Pt4Tl2Bi3I3, sheet; PBE (remark: doubtful); valence band maximum below the vacuum level: 4.77 eV
InCuO (space group Cmme); PBE; density of states N(E) averaged over approximately E_F ± 0.4 eV: 0.168 states/eV per atom
yttrium niobate (YNbO4) (space group P-4m2), at 5 GPa; vdW-DF; hole effective mass m_h* harmonically averaged over directions: 1.368 m_0
Ca2K3Cl7 (space group I4/mmm); MACE-MPA-0 (machine-learned potential) (remark: without LO-TO splitting); maximum zone-center phonon frequency (no LO-TO splitting): 285 1/cm
zinc-blende CdTe (space group F-43m); PET-MAD-S 1.6 (machine-learned potential); volume: 35.2 Å³ per atom [experimental value: volume 34.01 Å³/atom (diffraction)]
MgMn5S3Se3 (space group P3m1); revPBE (remark: doubtful); effective mass of electrons: 2.99 m_0
LaBa2SbO6 (space group R-3), shear strain of +0.75% between the [1-100] and [11-20] directions; r²SCAN (remark: doubtful); effective mass of electrons: 0.65 m_0
SiGe (space group P63/mmc); r2SCAN+SOC (remark: doubtful: it includes the strain energy of another functional's geometry); energy difference ΔE with respect to the R-3m phase: 461.9 meV per atom
lithium scandium tetrafluoride (LiScF4) (space group R-3m); PBE (remark: doubtful); effective mass of electrons: 8.00 m_0
NiPdSi2 (space group P4mm); PET-MAD-S 1.6 (machine-learned potential); volume: 12.8 Å³ per atom
PtVS2Se2 (space group P3m1); LDA; magnetic moment per atom: 0.17 μB per atom
NbPI (space group P-6m2), at 1 GPa; optB88-vdW; density of states N(E) averaged over approximately E_F ± 0.2 eV: 0.656 states/eV per atom
W2MoN3 (space group P3m1), -2% biaxial strain in the (0001) plane; AM05; density of states N(E) averaged over approximately E_F ± 0.4 eV: 0.632 states/eV per atom; average of the two in-plane principal stresses (tension taken as positive): -9.811 GPa
Co8W3Ti (space group P-4m2), lattice parameters set to TiNb3Co8 values; PBEsol; calculated electronic band gap: 0.00 eV
Cu2Nd2Mg (space group P4/mbm), -2.4% (001) biaxial strain; PBEsol (remark: doubtful); density of states N(E) averaged over approximately E_F ± 0.2 eV: 3.906 states/eV per atom; strain energy per atom: 28.92 meV per atom
NiCoNa3O4 (space group Cmcm); PBE+U; enthalpy of formation: -1.45 eV atom⁻¹
Zr3Si3N8 (space group Pm); PBE (remark: doubtful); hole effective mass m_h* harmonically averaged over directions: 1.740 m_0
ordered Al0.5In0.5N (space group Cm), +0.75% (001) biaxial strain; PBEsol (remark: doubtful); static dielectric constant κ: 11.1
CdPbSe2 (space group R3m); PBE; a-axis length: 4.436 Å; c-axis lattice parameter: 24.55 Å; density: 5.686 g/cc; ⟨d_NN⟩: 2.762 Å
Zn4Mn3Fe (space group P4/mmm); PBEsol; magnetic moment per atom: 1.33 μB per atom
wurtzite lithium chloride, under uniaxial strain of +1.6% in the [0001] direction, other dimensions fixed; PBE0; calculated minimum vertical band gap: 8.011 eV [experimental value: unstrained LiCl (Fm-3m): band gap 9.4 eV]
SnGeSi4 (space group Imm2), -0.75% biaxial strain in the (001) plane; PET-OMat-S (machine-learned potential) (remark: without LO-TO splitting); maximum zone-center phonon frequency (no LO-TO splitting): 456 1/cm
ordered Cd0.5Zn0.5Ga2O4 (space group C2/m), -1% (001) biaxial strain; PBE+D3(BJ); effective mass of electrons: 0.19 m_0
ordered W0.75Mo0.25S2 (space group Imm2), under uniaxial strain of -3% in the [100] direction, other dimensions fixed; PBE+D3(BJ); ⟨d_NN⟩: 2.389 Å; shortest S–X distance (X in the first shell): 2.384 Å; d_max from S to its first coordination shell: 2.410 Å